DFT results

formula  space group  system  functional  calculated E_gap [eV]  experimental value
WS2  -  2D slab, both in-plane lattice constants changed by -1%  DFT-PBEsol  2.0  -
ordered Ge0.2Sn0.8  R-3m  ε = +2.4% along [010], all other strain components zero  DFT-r2SCAN  0.0  -
Sn2SbTaO6  I4/m  -  DFT-PBEsol  0.6  -
ordered In0.5Ga0.5N  P3m1  -  GW (G₀W₀@PBEsol)  1.0  In0.5Ga0.5N (alloy, wurtzite, P63mc): band gap = 1.75 eV (film, 295 K, optical absorption)